Compound	Space group	Method	Remark	Result	experiment
KCo2F6	Cm	r²SCAN+U fit to orders	-	magnon bandwidth by the fit to orders 70 meV; Curie-Weiss temperature by the fit to orders -400 K; magnon speed by the fit to orders 17.9 km/s; mean-field Néel temperature by the fit to orders 456 K	-
cubic CsRbAu2	Fm-3m	HSE	-	calculated band gap 0.65 eV	-
trigonal Be2CdAs2	P-3m1	r²SCAN	-	formation energy -0.14 eV per atom	-
hexagonal Er3NiGa3Si2	P-62m	r²SCAN	4f levels left out	calculated band gap 0.00 eV	-
triclinic Hg7O6Cl2	P-1	r²SCAN+D4	-	formation energy -0.49 eV per atom	-
tetragonal Li2MgBr4	I-42m	r²SCAN+rVV10	-	density 3.09 g/cm³; energy above competing phases 56 meV/atom; cohesive energy 3.24 eV/atom	-
monoclinic LiFeF4	P21/c	r²SCAN+U	-	volume 10.9 Å³ per atom	-
orthorhombic VO	Pmmn	r²SCANh	-	calculated band gap 2.89 eV	-
rhombohedral Li5BiI2	R3m	r²SCAN+rVV10	-	formation energy -0.95 eV per atom	-
orthorhombic Rb2AuSn	Cmcm	r²SCAN	-	density 5.06 g/cm³; energy above competing phases 62 meV/atom; cohesive energy 2.34 eV/atom; states at Fermi level 0.62 per eV per atom	-
tetragonal LiLaSi	I41md	r²SCAN	-	bulk modulus 53 GPa	-
trigonal Mn7Ge2	P-3m1	GGA-PBE	-	magnetic moment 0.47 μB per atom	-
cubic YScAl4	F-43m	GGA-PBEsol	-	volume 18.8 Å³ per atom	-
tetragonal Rb2MnCl4	I4/mmm	r²SCAN+U	-	density 2.94 g/cm³; energy above competing phases -5 meV/atom	density 2.96 g/cm³ (K2NiF4 type, pycnometry)
orthorhombic Gd2Mg3Tl3	Fmmm	r²SCAN	-	formation energy -0.28 eV per atom	-
Pd4Sn	I4/m	GGA-PBE	-	bulk modulus 156 GPa	-
monoclinic IrSeI	C2/m	r²SCAN+D4	-	density 8.61 g/cm³	-
tetragonal SrPd2Sb2	P4/nmm	r²SCAN	-	volume 23.5 Å³ per atom	-
tetragonal TbRhIn5	P4/mmm	r²SCAN	-	volume 22.8 Å³ per atom	volume 22.48 Å³/atom (293 K, diffraction)
CsNpO4	P4/nmm	r²SCAN	-	calculated least direct gap 1.02 eV	-
rhombohedral Mn6CoAl3	R-3m	r²SCAN	-	shear modulus 53 GPa; Young's modulus 132 GPa	-
orthorhombic Pb2SnF6	Imm2	HSE	-	calculated band gap 4.58 eV	-
hexagonal Mo3Co3Ge2P	P-62m	GGA-PBE	-	density 9.02 g/cm³; energy above competing phases 42 meV/atom; cohesive energy 5.27 eV/atom; states at Fermi level 0.95 per eV per atom	-
tetragonal SrGdBi	I4/mmm	r²SCAN+rVV10	-	largest atomic moment 7.66 μB; magnetisation 0.93 T; size of the spin polarisation at Fermi level 39 %; lead of parallel spins over the best other order 8 meV per magnetic atom	-